First-principles data

* rhombohedral Zr₂Ti₅C₃N₄ [R3m]: r2SCAN density of states within about 0.4 eV of the Fermi energy 0.307 states/eV per atom
* monoclinic NbWSe₅ [P2₁/m]: HSE06 density of states within about 0.4 eV of the Fermi energy 0.121 states/eV per atom
* tetragonal CoNi₂Zn [P4/mmm]: r2SCAN+rVV10 (remark: doubtful: it relaxed to a cell whose proportions differ from the given one's by over 8%) bulk modulus B0 191 GPa
* UPt2Sn [P63/mmc], +0.8% biaxial strain in the (0001) plane: PET-OMat-S (machine-learned potential) (remark: doubtful: it relaxed to a cell whose proportions differ from the given one's by over 8%) volume per atom 22.6 Å^3/atom
* trigonal ScTlSe₂O₈ [P-3m1]: r2SCAN (remark: doubtful) hole eff. mass (directional harmonic avg.) 3.498 mₑ
* hexagonal EuAuBi [P6₃/mmc], on the lattice of EuCuBi: PBEsol mean NN distance 2.871 Å, avg. NN distance at the Au site (3 neighbors) 2.642 Å
* monoclinic Rb₄In₄Po₃Te [Cm]: PBEsol computed band gap 0.00 eV
* rhombohedral Co₄NiCu₃ [R-3m]: EAM (force field) Hill-averaged shear modulus GH 65.54 GPa, aggregate Young's modulus Y (VRH) 172.7 GPa, elastic modulus C11 272.4 GPa, elastic modulus C12 114.1 GPa, elastic modulus C13 89.96 GPa, elastic modulus C33 288.7 GPa
* trigonal Fe₂Pt [P-3m1]: r2SCAN magnetic moment 2.21 μB per atom
* orthorhombic Sr₄O₂TeSe [Amm2]: PBEsol enthalpy of formation -2.26 eV per atom
* AlGeTaO6 [P42nm]: PBEsol (remark: without LO-TO splitting) top zone-centre optical mode 855 cm-1
* inverse Heusler Mn₂CoGe [F-43m], -2.25% biaxial strain in the (001) plane, other dimensions held: PBEsol+DMFT highest long-lived on-site d-electron moment in the paramagnetic (PM) phase 2.648 Bohr magnetons, max. instantaneous d moment 3.002 Bohr magnetons
* orthorhombic copper vanadium selenide [Imm2]: r2SCAN computed band gap 0.00 eV
* rhombohedral Pd₃In₂Sn₃ [R-3m]: WC volume per atom 20.3 Å^3/atom
* trigonal ordered BaIn₁.₅Ga₀.₅O₄ [P3]: r2SCAN volume per atom 18.4 Å^3/atom
* monoclinic FeCo₃Si₂ [C2/m], at 5 GPa: HSE12s magnetic moment 1.17 μB per atom
* rhombohedral HfV₃O₆ [R-3], on the lattice of HfNb3O6: PBEsol+DMFT highest long-lived on-site d-electron moment in the paramagnetic (PM) phase 1.965 Bohr magnetons, max. instantaneous d moment 2.227 Bohr magnetons
* hexagonal MoNi₅ [P-62m]: EAM (force field) (remark: without LO-TO splitting) top zone-centre optical mode 293 cm-1
* rhombohedral trimanganese tellurate [R-3]: MACE-MPA-0 (machine-learned potential) volume per atom 12.8 Å^3/atom [measured: volume = 12.11 Å³/atom (293 K, diffraction)]
* rhombohedral Pb₄CdS₂Se₃ [R-3m]: MS-PBEl effective mass of electrons 0.15 mₑ
* monoclinic Ag₂HgSiSe₃Te [Cm], +1.5% biaxial strain in the (010) plane: r2SCAN computed minimum direct energy gap 0.246 eV
* cubic silicon(IV) oxide [Ia-3d]: r2SCAN (remark: without LO-TO splitting) top zone-centre optical mode 1221 cm-1 [measured: SiO2 (rutile (stishovite), P42/mnm): highest zone-centre phonon = 967 cm⁻¹ (Raman scattering)]
* rhombohedral Pb₅Mg₂Se₂Te₅ [R3m], +1% biaxial strain in the (0001) plane: GFN1-xTB (tight binding) strain-induced change in total energy 1.267 meV atom⁻¹, average in-plane stress (σxx + σyy)/2 (tensile > 0) 0.768 GPa
* tetragonal Sc₂TiZnN [P4/mmm], -3% uniaxial strain along [001]: LDA volume per atom 14.7 Å^3/atom